Calculated properties

r2SCAN gives Ga on the Si site (site 1 of 2) in Nb3WSi2C6 (P3m1, trigonal) (1 in 6) an a-axis lattice constant of 3.258 Å, a c-axis length of 16.75 Å, a ⟨d⟩ from the doped site to its 4 NNs of 2.114 Å and a volume change per atom of 0.941 %.
r2SCAN gives Lu on the Sn site in L12 Ni3Sn (Pm-3m, cubic) (1 in 8) an a-axis lattice constant of 3.697 Å, a ⟨d⟩ from the doped site to its 12 NNs of 2.651 Å and a volume change per atom of 0.731 %.
Experiment gives Mg2NF (I41/amd) a = 4.186, c = 10.042 Å (diffraction) and a density of 3.07 g/cm³ (tetragonal, X-ray density, powder X-ray diffraction). r2SCAN predicts that Mg2NF (I41/amd) has an a-axis lattice constant of 4.161 Å, a c-axis length of 10.04 Å, a ρ_calc of 3.118 g/cm^3, a mean nearest-neighbour distance of 2.114 Å and a minimum interatomic distance of 2.114 Å.
PBEsol predicts that Cd on the Ga site in CoGaB2O6 (R-3, rhombohedral) (1 in 4) has an a-axis lattice constant of 4.551 Å, a c-axis length of 14.15 Å, a ⟨d⟩ from the doped site to its 6 NNs of 2.191 Å and a volume change per atom of 3.477 %.